When Ga2Te5 (I4/m) (+3% uniaxial strain along [100], other dimensions held) is calculated with DSH, the calculated electronic band gap is 1.73 eV. Experimentally, Ga2Te5 (I4/m) has a smallest direct gap of 1.36 eV (film, optical absorption corrected for scattering).
We ran SCAN+rVV10 on Sc3GeN2 (P63/mmc) (at 1.5 GPa) and found that its calculated electronic band gap is 0.00 eV.
When CdZn₇O₈ (P3m1, no. 156) (+1% biaxial strain in the (11-20) plane) is calculated with r2SCAN, the calculated minimum direct band gap is 0.521 eV.
We ran PBEsol on Li₉NSe₃ (Pm3̄m, no. 221) (remark: without LO-TO splitting) and found that its highest phonon wavenumber at q = 0 (without LO–TO splitting) is 546 cm^-1.
We ran PBEsol on MnTiF6 (P-1) and found that its c-axis lattice parameter is 5.532 angstrom, its theoretical density is 3.095 g/cc, its mean nearest-neighbour distance is 1.900 angstrom, its shortest Ti nearest-neighbour distance is 1.875 angstrom and its maximum first-shell Ti–neighbour separation r_max is 1.876 angstrom. Experiment gives MnTiF6 (VF3 type, R-3c) a density of 3.09 g/cm³ (powder, X-ray density).
We ran PET-OMat-S (machine-learned potential) on RuTiTaO6 (P42nm) (-0.5% biaxial strain in the (001) plane) and found that its volume per atom is 11.2 Å³ per atom.
We ran MACE-MPA-0 (machine-learned potential) on Zr₂PtCo (P2₁/m, no. 11) and found that its bulk modulus K is 144 GPa.
We ran PBEsol+DMFT on MoGeO₄ (P4̄2₁m, no. 113) and found that its highest long-lived on-site d-electron moment in the paramagnetic (PM) phase is 1.664 Bohr magnetons and its largest equal-time local magnetic moment of any d shell is 2.137 Bohr magnetons.